First-principles data

Within PET-OMat-S (machine-learned potential), Ta3Tl in P4/mmm is found to have a volume of 19 Å³/atom.

Within HSE06, BaSrAsBr in R3m (remark: doubtful) is found to have a mean electron mass of 0.27 m_e.

BaSr2ZrAl2O9 in #164 (-0.5% biaxial strain in the (0001) plane) was studied in r²SCAN (remark: without LO-TO splitting), where its top optical phonon equals 782 cm-1.

MgCdZn2SeS3 in Cm was studied in r²SCAN, where its volume equals 22 Å³/atom.

ordered ZrTa1.5Nb1.5O6 in #1 was studied in PBEsol, where its hole mass (harmonic mean over directions) equals 2.372 m_e, its shear modulus (Hill average) equals 63.76 GPa, its Young's modulus (Hill average) equals 166.8 GPa, its highest zone-centre vibration of the computed cell equals 763.9 cm⁻¹, its energy of mixing from ZrNb3O6 and ZrTa3O6 in the R-3 structure equals -3.424 meV/atom and its Poisson's ratio (Hill average) equals 0.308.

HfTiMnRu in #99 was studied in PBEsol (remark: without LO-TO splitting), where its top optical phonon equals 306 cm-1.

Within PET-OMat-S (machine-learned potential), Y4BNS2 in #10 is found to have a bulk modulus of 98 GPa.

cubic AlN in #216 was studied in evGW0@r²SCAN, where its theoretical band gap equals 4.9 eV. In experiments on AlN (F-43m), the band gap is 5.4 eV (zincblende, 0 K).

Al2PNbO8 in Cmmm was studied in SevenNet-l3i5 (machine-learned potential), where its energy of formation equals -2.4 eV/atom.

YAg in Cmcm was studied in HSE06, where its energy of formation equals -0.3 eV/atom. Experiment gives YAg (Pm-3m) a formation enthalpy of -53.6 kJ/mol.

Within HSE06, MnGa2S3O in #1 is found to have a highest zone-centre vibration of the computed cell of 607.9 cm⁻¹ and an energy of mixing from MnGa2S4 and MnGa2O4 in the I-4 structure of 29.17 meV/atom.

Within HISS, Pd3Zn in Pm-3m is found to have a theoretical band gap of 0.0 eV.

GaF3 in R-3c was studied in PBEsol (remark: doubtful), where its Poisson's ratio (Hill average) equals 0.074.

Within PBEsol, AgGa3As2Se2 in #115 (+2.4% biaxial strain in the (110) plane) is found to have a lowest optical phonon at the zone centre (negative if imaginary) of 34.95 cm⁻¹.

fcc Ag was studied in SCAN, where its volume equals 17 Å³/atom. In experiments on it, the volume is 16.87 Å³/atom (diffraction).

PbSc2GeO6 in R3 was studied in r²SCAN+rVV10, where its volume equals 12 Å³/atom.

Within r²SCAN, Ga2CS in #122 (-3.6% biaxial strain in the (100) plane) (remark: doubtful: two programs disagree under PBEsol) is found to have a lattice constant c of 9.457 Å, a mean distance to the nearest neighbour of 2.057 Å, a shortest distance from C to its first shell of neighbours of 1.949 Å and a longest distance from C to its first shell of neighbours of 1.953 Å.

GaAl2N3 in #156 (-3% uniaxial strain along [0001]) was studied in MACE-MPA-0 (machine-learned potential), where its energy relative to the unstrained cell equals 11.97 meV/atom and its uniaxial stress, positive in tension equals -11.73 GPa.

Within HISS, Al4S4TeSe in Imm2 is found to have a theoretical smallest direct gap of 4.031 eV.

CdBeSe2 in #122 was studied in HSE06, where its theoretical smallest direct gap equals 2.790 eV.

Within r²SCAN, ScCo2Ag in #123 is found to have a lattice constant a of 3.852 Å, a lattice constant c of 3.937 Å, a density of 7.692 g/cm³, a mean distance to the nearest neighbour of 2.724 Å and a mean distance from Co to its 12 nearest neighbours of 2.744 Å.

Within r²SCAN, CaGeTe2 in #166 (at 4 GPa) is found to have a lattice constant a of 4.253 Å, a lattice constant c of 21.25 Å, a density of 5.506 g/cm³, a mean distance to the nearest neighbour of 2.995 Å, a shortest distance from Ca to its first shell of neighbours of 3.096 Å and a longest distance from Ca to its first shell of neighbours of 3.096 Å.

ordered HgSe0.5S0.25Te0.25 in #6 was studied in r²SCAN, where its volume equals 30 Å³/atom.

LiC2HO2 in P-1 (+3% uniaxial strain along [100]) was studied in PBEsol, where its volume equals 10 Å³/atom. Measurements on unstrained LiC2HO2 (P-1) find a volume of 9.79 Å³/atom (120 K, diffraction).